DFT results

Cd2SnSSe2 (I4mm) by GGA-PBEsol -> volume 22.8 Å³/atom
hcp Re (P63/mmc) by PET-MAD-S 1.6 (machine-learned potential) -> volume 14.7 Å³/atom; vs experiment: volume = 14.71 Å³/atom (diffraction)
copper indium ditelluride (I-42d), at 1.5 GPa by GGA-PBEsol -> volume 28.8 Å³/atom; vs experiment: CuInTe2 (I-42d) at ambient pressure: volume = 29.33 Å³/atom (diffraction)
MgO (Fm-3m), -2.4% biaxial strain in the (001) plane by rigid-ion Morse (force field) -> volume 9.2 Å³/atom; vs experiment: unstrained MgO (Fm-3m): volume = 9.34 Å³/atom (296 K, diffraction)
L12 PtCu3 by GGA-PBEsol -> volume 12.3 Å³/atom
zinc telluride (F-43m), +1% uniaxial strain along [111] by GGA-PBEsol -> volume 28.1 Å³/atom; vs experiment: unstrained ZnTe (F-43m): volume = 28.22 Å³/atom (diffraction)
Cu4ICl3 (P-43m) by GFN1-xTB (tight binding) -> volume 22.9 Å³/atom
B1 hafnium(IV) carbide by GGA-PBE -> volume 12.6 Å³/atom
Ti2Ga (P63/mmc) by r²SCAN -> volume 16.0 Å³/atom; vs experiment: volume = 16.15 Å³/atom (diffraction)
body-centered cubic columbium by GGA-PBEsol -> volume 17.5 Å³/atom; vs experiment: volume = 18.56 Å³/atom (diffraction)
SiC (P3m1), at 5 GPa by PET-MAD-S 1.6 (machine-learned potential) -> volume 10.1 Å³/atom; vs experiment: SiC (27-layer polytype, R3m) at ambient pressure: volume = 10.34 Å³/atom (diffraction)
zinc-blende ZnS, +1.5% biaxial strain in the (001) plane by GGA-PBE -> volume 20.5 Å³/atom; vs experiment: unstrained ZnS (F-43m): volume = 19.84 Å³/atom (diffraction)